Formula	Symmetry	Case	Theory	Remark	Result	observed
chalcopyrite-type zinc silicon phosphide	-	-	PET-MAD-S 1.6 (machine-learned potential)	-	atomic volume 18.9 Å3/atom	-
InAl3N2As2	No. 156	-	DFT-r2SCAN	-	atomic volume 17.4 Å3/atom	-
Rb2NaCe3S6	No. 12	-	PET-OMat-S (machine-learned potential)	-	Hill shear modulus 20.68 GPa; isotropic Young's modulus in the Voigt–Reuss–Hill (VRH) scheme 51.88 GPa; highest Γ-point phonon frequency of the simulation cell 237.7 cm-1; mixing enthalpy with respect to R-3m RbCeS2 and R-3m NaCeS2 24.92 meV/atom; νH 0.255; polycrystalline longitudinal sound velocity 4.033 km s⁻¹	-
ScInZn2Rh2O8	No. 12	-	r2SCAN+rVV10	-	ΔHf -1.85 eV atom⁻¹	-
Sc3HfSn2C2	No. 156	-	LAK	-	average DOS within approximately ±0.2 eV of the Fermi level 0.321 states/eV per atom	-
CaLaRh2	No. 123	-	r2SCAN+SOC	doubtful	average DOS within approximately ±0.2 eV of the Fermi level 0.504 states/eV per atom; mean Fermi velocity ⟨vF⟩ 4.622 10⁵ m/s	-
YVO4	Cmcm	-	DFT-PBEsol	-	ΔHf -3.00 eV atom⁻¹	-
HfRu2Ga	No. 123	-	DFT (LDA)	-	ΔHf -0.60 eV atom⁻¹	-
Ca2Zn3Al	No. 8	-	DFT-HSE06	-	theoretical band-gap energy 0.00 eV	-
Sc6In3PN2	No. 12	-	SOGGA11	-	ΔHf -1.11 eV atom⁻¹	-
CaCo2GeP	No. 107	on the lattice of SrCo2GeP	WC	-	theoretical band-gap energy 0.00 eV	-
Na2HfCl2Br4	No. 12	-	DFT-r2SCAN	-	theoretical band-gap energy 3.69 eV	-
V2Sn	No. 139	+2% biaxial strain in the (100) plane	DFT-HSE06	-	average DOS within approximately ±0.2 eV of the Fermi level 0.408 states/eV per atom; mean Fermi velocity ⟨vF⟩ 4.741 10⁵ m/s; energy difference ΔE with respect to the unstrained lattice 8.909 meV/atom; direction-averaged in-plane stress σip (positive for tension) 4.742 GPa	-
Mg2AlSi	No. 38	-	DFT-PBEsol	without LO-TO splitting	highest optical phonon frequency at Γ 380 cm-1	-
CoNi3Cu2Sn2	No. 69	at 1.5 GPa	DFT-PBEsol	without LO-TO splitting	highest optical phonon frequency at Γ 275 cm-1	-
NiAs-type IrSn	No. 194	at 1.5 GPa	PET-OMat-S (machine-learned potential)	-	atomic volume 19.7 Å3/atom	IrSn (P63/mmc) at ambient pressure: volume = 19.05 Å³/atom (diffraction)